## tetragonal Y2Pd2Pb [P4/mbm], uniaxial [001] strain of -0.5%
r2SCAN results
lattice constant a: 7.797 Å
lattice constant c: 3.695 Å
density: 8.839 g/cm³
mean distance to the nearest neighbour: 2.873 Å
shortest distance from Pd to its first shell of neighbours: 2.748 Å
longest distance from Pd to its first shell of neighbours: 3.084 Å
experiment: unstrained Y2Pd2Pb (P4/mbm): a = 7.726, c = 3.678 Å (diffraction)

## orthorhombic ordered Ta0.5Nb0.5P [Imm2]
PBE results
lattice constant a: 3.335 Å
lattice constant b: 3.349 Å
lattice constant c: 11.43 Å
density: 8.738 g/cm³
mean distance to the nearest neighbour: 2.537 Å

## monoclinic Tl2Y2S3O [Pm], -1% (001) biaxial strain
PBEsol results
lattice constant a: 6.563 Å
lattice constant b: 3.766 Å
lattice constant c: 7.877 Å
density: 6.217 g/cm³
mean distance to the nearest neighbour: 2.586 Å
shortest distance from Y to its first shell of neighbours: 2.168 Å

## tetragonal Eu2CoSn2O7 [P-421m]
PBE+U results
lattice constant a: 8.489 Å
lattice constant c: 5.704 Å

## monoclinic IrPt3Ge2Si2 [Pm], +1% (001) biaxial strain
PBE results
lattice constant a: 5.666 Å
lattice constant b: 3.707 Å
lattice constant c: 6.101 Å
density: 12.69 g/cm³
mean distance to the nearest neighbour: 2.450 Å
shortest distance from Pt to its first shell of neighbours: 2.397 Å

## trigonal ordered ZnS0.5Se0.5 [P3m1]
PBE results
lattice constant a: 3.948 Å
lattice constant c: 12.94 Å
density: 4.597 g/cm³
mean distance to the nearest neighbour: 2.398 Å
shortest distance from Se to its first shell of neighbours: 2.447 Å
longest distance from Se to its first shell of neighbours: 2.487 Å

## orthorhombic Y2Se2HI [Pmm2], -3% (010) biaxial strain
PBEsol results
lattice constant a: 3.650 Å
lattice constant b: 3.910 Å
lattice constant c: 9.288 Å
density: 5.810 g/cm³
mean distance to the nearest neighbour: 2.513 Å
shortest distance from I to its first shell of neighbours: 2.946 Å

## rhombohedral LiGaSe2 (lithium gallium diselenide) [R3m]
PBEsol results
lattice constant a: 3.998 Å
lattice constant c: 20.05 Å
density: 4.211 g/cm³
mean distance to the nearest neighbour: 2.384 Å
experiment: LiGaSe2 (Pna21): density = 4.24 g/cm³ (single crystal, calculated from X-ray cell)

## monoclinic Ta2Nb2V3N7 [C2/m]
r2SCAN results
lattice constant a: 13.22 Å
lattice constant b: 3.039 Å
lattice constant c: 7.539 Å
density: 9.468 g/cm³
mean distance to the nearest neighbour: 2.059 Å
β of the conventional cell: 112.3 °

## PrCo9Si4 [I4/mcm]
PBE results
lattice constant a: 7.745 Å
lattice constant c: 11.48 Å
experiment: a = 7.789, c = 11.513 Å (tetragonal derivative of NaZn13 type, x-ray diffraction)

## monoclinic In5AlN4P2 [Cm], uniaxial [100] strain of +1.2%
PBE results
lattice constant a: 13.96 Å
lattice constant b: 3.657 Å
lattice constant c: 8.828 Å
density: 5.521 g/cm³
mean distance to the nearest neighbour: 2.174 Å
shortest distance from Al to its first shell of neighbours: 1.893 Å

## rhombohedral Ag3AsO3 [R3c], -2% (0001) biaxial strain
PBEsol results
lattice constant a: 7.844 Å
lattice constant c: 10.65 Å
density: 7.839 g/cm³
mean distance to the nearest neighbour: 1.977 Å
shortest distance from Ag to its first shell of neighbours: 2.238 Å
longest distance from Ag to its first shell of neighbours: 2.471 Å